{"compound": "LiCu2F6", "space_group": "P42/mnm", "method": "r2SCAN", "volume [Å³ per atom]": 10.5}
{"compound": "BaRuO3", "space_group": "P63/mmc", "method": "r2SCAN", "volume [Å³ per atom]": 14.5, "measured": "BaRuO3 (R-3m): volume 13.78 Å³/atom (diffraction)"}
{"compound": "CaZn2N2", "space_group": "P6_3/mmc, hexagonal", "method": "a fit to the RPA's screening (on r2SCAN's bands)", "inverse range of the screening [Å⁻¹]": 1.40}
{"compound": "rocksalt KF", "method": "r2SCAN+rVV10", "volume [Å³ per atom]": 18.4, "measured": "volume 19.11 Å³/atom (diffraction)"}
{"compound": "K2NaBF6", "space_group": "Fm-3m", "method": "GW (G0W0 from r2SCAN)", "theoretical band gap [eV]": 12.03}
{"compound": "U3HfN4", "space_group": "I4/mmm, tetragonal", "method": "r2SCAN", "density [g/cm³]": 14.32, "energy above competing phases [meV/atom]": 79, "cohesive energy [eV/atom]": 6.81, "states at Fermi level [per eV per atom]": 0.91}
{"compound": "HoWN3", "space_group": "Pnma, orthorhombic", "method": "PBE", "remark": "4f moments left out", "magnetic moment [μB per atom]": 0.00}
{"compound": "AgAuF4", "space_group": "I4/mcm, tetragonal", "method": "HSE06 under pressure (with r2SCAN's cells and pressures)", "HSE06 gap's slope with the logarithm of the volume [eV]": 5.14, "least direct HSE06 gap's slope with the logarithm of the volume [eV]": 5.10}
{"compound": "Li3Fe3Te2O12", "space_group": "P1, triclinic", "method": "r2SCAN+U", "volume [Å³ per atom]": 10.6}
{"compound": "FeCrVO7", "space_group": "P1", "method": "r2SCAN+U", "largest atomic moment [μB]": 3.94, "magnetisation [T]": 0.00, "lead of parallel spins over the best other order [meV per magnetic atom]": -8}
{"compound": "ordered PdSe0.5S1.5", "space_group": "Cc, monoclinic", "method": "HSE06", "theoretical band gap [eV]": 1.73}
{"compound": "Cs2ThBr6", "space_group": "P-3m1, trigonal", "method": "r2SCAN+rVV10", "magnetic moment [μB per atom]": 0.00}